Calculated properties

compound; symmetry; system; method; remark; result; expt.
h-MgO; P63/mmc; at 8 GPa; HSE06; -; calculated smallest direct gap 5.367 eV; MgO (Fm-3m) at ambient pressure: band gap 7.83 eV
Ti4Pt4In2BiSb; I-4; +3% uniaxial strain along [110]; r2SCAN; -; lowest zone-centre optic mode frequency (negative when imaginary) 71.17 cm⁻¹; -
Mg₂CdZnSe₄; P4̄m2; +2% (110) biaxial strain; HSE06; -; calculated smallest direct gap 2.532 eV; -
Ba₂AuP; Fm3̄m; +1.5% equibiaxial strain in (111), other strain components zero; r2SCAN; -; "E_strained − E_unstrained 3.870 meV/atom; average in-plane normal stress (+ tensile, − compressive) 1.299 GPa"; -
GeSiN2O; Cm; +1.5% biaxial strain in the (001) plane; r2SCAN; -; "unit-cell edge length a 10.33 angstrom; unit-cell parameter b 3.023 angstrom; c 4.747 angstrom; D_calc 3.666 g cm⁻³; average distance from each atom to its closest neighbor 1.702 angstrom; smallest first-neighbour distance of nitrogen 1.734 angstrom"; -
Ba₂CaTa₂O₈; R3̄m; -; SevenNet-0 (machine-learned potential); doubtful: the cell and its end members may not have kept one structure; ΔE_mix vs. R3̄m Ba₃Ta₂O₈ and R3̄m Ca₃Ta₂O₈ 50.41 meV/atom; -
CoSi; Immm; sheared by +2.25% between the [010] and [001] axes; PBEsol; without LO-TO splitting; top zone-centre optical mode 522 cm⁻¹; unstrained CoSi (P213): highest zone-centre phonon 420 cm⁻¹ (single crystal, infrared reflectivity)
Sn₂PtS₃Se₃; P3m1; [0001] axis strained uniaxially by -1.2%; HSE06+D3(BJ); -; "calculated smallest direct gap 1.987 eV; E_strained − E_unstrained 0.396 meV/atom; applied uniaxial stress (σ > 0 for tension) -0.426 GPa"; -
V₇Cr; I4/mmm; -; PET-MAD-S 1.6 (machine-learned potential); -; lowest zone-centre optic mode frequency (negative when imaginary) 153.1 cm⁻¹; -
Nb₃VSi₂C₂; P3m1; -; optB88-vdW; -; density of states within about 0.2 eV of the Fermi energy 0.397 states/eV per atom; -
SrY2O4; Pnma; -; HSE06; -; V/N 14.6 Å^3/atom; volume 14.58 Å³/atom (diffraction)
PbS₂; P4₂/mnm; -; vdW-DF3-opt2; without LO-TO splitting; top zone-centre optical mode 279 cm⁻¹; -